Calculated properties

ZrCrN2 in P4/mmm
functional: MACE-MPA-0 (machine-learned potential)
mean atomic volume: 11 Å³ per atom

Ru₈Nb₃Ti in P-4m2
functional: DFT (PBE)
mean atomic volume: 16 Å³ per atom

ordered Si₀.₅Sn₀.₅ in Pmma
functional: PW91
mean atomic volume: 28 Å³ per atom

MnAuBa₄O₆ in Cmcm
functional: PBE+U
mean atomic volume: 19 Å³ per atom

Ga₄P₂AsSb in Pmm2, biaxial ε∥ = +1%, (100) plane
functional: GFN1-xTB (tight binding)
mean atomic volume: 25 Å³ per atom

body-centered tetragonal zinc(II) oxide
functional: vdW-DF
mean atomic volume: 13 Å³ per atom
lab value: ZnO (P63mc): volume 11.90 Å³/atom (298 K, diffraction)

Al₄NiPt₃ in R3, +3% uniaxial deformation along [11-20]
functional: DFT (PBE)
mean atomic volume: 14 Å³ per atom

Ti₂ZrPb₃O₉ in P4mm, biaxial ε∥ = +1.5%, (001) plane
functional: MACE-MPA-0 (machine-learned potential)
mean atomic volume: 15 Å³ per atom